{"compound": "monoclinic As1 Nb2 Rb3 Se11", "space_group": "Cc", "system": "geometry optimized at the r²SCAN+rVV10 level", "method": "PBEsol-1/2", "theoretical smallest direct gap [eV]": 1.40}
{"compound": "tetragonal sodium tetrahydroborate", "space_group": "P4_2/nmc", "method": "HSE06+D3", "theoretical smallest direct gap [eV]": 7.64}
{"compound": "orthorhombic zinc selenite (ZnSeO3)", "space_group": "Pbca", "method": "GGA-PBE", "theoretical smallest direct gap [eV]": 3.94}
{"compound": "monoclinic Na1 Sb1", "space_group": "P2_1/c", "method": "HSE06, corrected for spin-orbit coupling", "theoretical smallest direct gap [eV]": 1.06, "lab value": "band gap = 0.8 eV (monoclinic, approximate)"}
{"compound": "monoclinic Berthollet's salt", "method": "rev-vdW-DF2", "theoretical smallest direct gap [eV]": 5.32, "lab value": "band gap = 8.0 eV (reflection and photoemission yield spectra)"}
{"compound": "scheelite-type calcium tungsten oxide", "method": "HSE06 hybrid DFT", "theoretical smallest direct gap [eV]": 5.83}
{"compound": "smithsonite (zinc(II) carbonate)", "space_group": "R-3c", "method": "r2SCANh", "theoretical smallest direct gap [eV]": 6.46}
{"compound": "Cd12Ge17B8O58", "space_group": "P-4", "system": "on the r2SCAN structure", "method": "LC-ωPBE", "theoretical smallest direct gap [eV]": 9.62}
{"compound": "cubic perovskite caesium calcium chloride", "space_group": "Pm-3m", "method": "vdW-DF-cx", "theoretical smallest direct gap [eV]": 5.76}
{"compound": "orthorhombic Ba2 Gd1 In1 Te5", "space_group": "Cmc2_1", "method": "BEEF-vdW", "theoretical smallest direct gap [eV]": 0.70}
{"compound": "delafossite LaCuO2", "method": "r2SCAN+D4", "theoretical smallest direct gap [eV]": 2.74}
{"compound": "orthorhombic strontium zirconium oxide (SrZrO3)", "space_group": "Pnma", "system": "geometry: r2SCAN", "method": "mTASK", "theoretical smallest direct gap [eV]": 5.25}
{"compound": "monoclinic As1 Na1 S2", "space_group": "P2_1/c", "method": "revTPSS", "theoretical smallest direct gap [eV]": 1.49, "lab value": "band gap = 2.23 eV"}
{"compound": "monoclinic Cs1 S2 Sb1", "space_group": "P2_1/c", "method": "PBE0", "theoretical smallest direct gap [eV]": 3.44}
{"compound": "Tl3VS4", "space_group": "I-43m", "method": "B3LYP", "theoretical smallest direct gap [eV]": 3.31, "lab value": "band gap = 1.8 eV"}
{"compound": "orthorhombic magnesium chromite (MgCr2O4)", "space_group": "Cmcm", "method": "PBE0", "theoretical smallest direct gap [eV]": 5.02, "lab value": "MgCr2O4 (Fd-3m): band gap = 3.47 eV (nanostructure, UV-vis absorbance)"}
{"compound": "monoclinic In4 P6 S18", "space_group": "P2_1/c", "method": "rVV10", "theoretical smallest direct gap [eV]": 1.30}
{"compound": "tetragonal lanthanum copper oxysulfide (LaCuOS)", "space_group": "P4/nmm", "system": "geometry: r2SCAN", "method": "r2SCANh", "theoretical smallest direct gap [eV]": 2.70, "lab value": "band gap = 3.1 eV"}
{"compound": "orthorhombic S3 Ta1 Tl1", "space_group": "Pnma", "system": "geometry: r2SCAN", "method": "HSE06 hybrid DFT", "theoretical smallest direct gap [eV]": 1.12, "lab value": "band gap = 0.78 eV (chain structure of edge-sharing double octahedra, powder, optical measurement)"}
{"compound": "monoclinic tantalum(III) chloride (TaCl3)", "space_group": "C2/m", "method": "vdW-DF-cx", "theoretical smallest direct gap [eV]": 0.32}
{"compound": "tetragonal CsAuI3 perovskite", "space_group": "I4/mmm", "method": "r2SCAN+rVV10", "theoretical smallest direct gap [eV]": 0.56, "lab value": "band gap = 1.31 eV"}
{"compound": "MnGeAs2", "space_group": "I-42d", "system": "on the r2SCAN structure", "method": "r2SCANh", "theoretical smallest direct gap [eV]": 1.98}
{"compound": "Sr2Bi2O5", "space_group": "Pnma", "method": "optB86b-vdW", "theoretical smallest direct gap [eV]": 2.30}
{"compound": "monoclinic caesium bismuth telluride (CsBi4Te6)", "space_group": "C2/m", "method": "B3LYP", "remark": "it relaxed far from the starting structure", "theoretical smallest direct gap [eV]": 1.25, "lab value": "band gap = 0.1 eV (approximate value)"}
{"compound": "monoclinic O11 Pr2 Te4", "space_group": "C2/c", "system": "geometry: r2SCAN", "method": "DD-RSH-CAM", "remark": "4f levels left out", "theoretical smallest direct gap [eV]": 5.91}
{"compound": "helvite (Be3Mn4Si3O12S)", "method": "r2SCAN0", "theoretical smallest direct gap [eV]": 5.87}
{"compound": "orthorhombic Se4 Sn2 Sr1", "space_group": "Fdd2", "method": "GGA-PBEsol", "remark": "it relaxed far from the starting structure", "theoretical smallest direct gap [eV]": 1.11}
{"compound": "orthorhombic BeSiN2", "space_group": "Pna21", "method": "optB86b-vdW", "theoretical smallest direct gap [eV]": 5.30}
{"compound": "Cs3Sb2Br9", "space_group": "P-3m1", "method": "r2SCAN meta-GGA", "theoretical smallest direct gap [eV]": 2.14, "lab value": "optical gap = 2.3 eV (powder)"}
{"compound": "tetragonal dimercury dichloride (HgCl)", "space_group": "I4/mmm", "system": "geometry optimized at the r²SCAN+rVV10 level", "method": "evGW0", "theoretical smallest direct gap [eV]": 4.71}
{"compound": "δ-caesium lead iodide", "system": "geometry optimized at the r²SCAN+rVV10 level", "method": "HSE06 hybrid DFT", "theoretical smallest direct gap [eV]": 3.25}
{"compound": "orthorhombic chromous orthosilicate (Cr2SiO4)", "space_group": "Fddd", "method": "HSE06+D3", "remark": "D3 may have made this false", "theoretical smallest direct gap [eV]": 4.03}